At the PBEsol level, N substituting for O (site 5 of 5) in HfWO5 (Pm, no. 6) (sublattice concentration 1/20) (remark: doubtful) shows an electronic DOS in a window of about ±0.4 eV centered on the Fermi energy of 0.172 states/eV per atom. At the PBEsol level, SnSi2Ge3N8 (Pm, no. 6) shows a m_e* of 0.31 m_e. According to PBEsol, Ge2BiSbTe5 (Cm, no. 8) has a volume per atom of 30.7 Å3/atom. According to SCAN, In substituting for Si (site 2 of 3) in ordered Ge0.7Si0.3 (Cm, no. 8) (sublattice concentration 1/9) has a calculated maximum bandgap in the neighbourhood of the Fermi energy of 0.274 eV and a calculated occupied-unoccupied gap of 0.000 eV. According to rev-vdW-DF2, an isolated sheet of lead selenide (Cmcm, no. 63) (3-layer) has a cleavage energy E_cl of 0.46 J m-2. At the HSE06@PBE level, the (1 1 0) facet of chalcopyrite silver aluminum selenide (I-42d, no. 122) (8.4 Å thick) shows a calculated E_gap of 2.73 eV. Experimentally, bulk AgAlSe2 (I-42d) has a band gap of 2.7 eV (powder, diffuse reflectance). According to PET-OMAD-S (machine-learned potential), a neutral Cu vacancy in copper gallium sulfide (Pmn21, no. 31) (32-atom supercell, elemental reference states) has a defect formation enthalpy ΔH_f of 0.56 eV. According to HSE06, Sc substituting for Ba in barium hydride (Pnma, no. 62) (sublattice concentration 1/8) has a calculated maximum bandgap in the neighbourhood of the Fermi energy of 2.594 eV, a calculated occupied-unoccupied gap of 0.482 eV and a largest local spin magnetic moment μ_spin of 0.036 μB. At the LDA level, an isolated sheet of Al2Ga4Se3S3 shows an EA of 3.88 eV. At the r2SCAN level, the (1 0 0) facet of t-zirconia (5.4 Å thick) shows an E_vac − E_VBM of 5.20 eV. According to PBEsol, the (001) surface of ZrTi4N5 (I4/m) (8.6 Å film) has an electronic DOS in a window of about ±0.2 eV centered on the Fermi energy of 0.467 states/eV per atom. At the SevenNet-0 (machine-learned potential) level, the (11-20) surface of AlNb2 (P63/mmc) (9.3 Å film) shows a surface energy of 2.02 J m-2.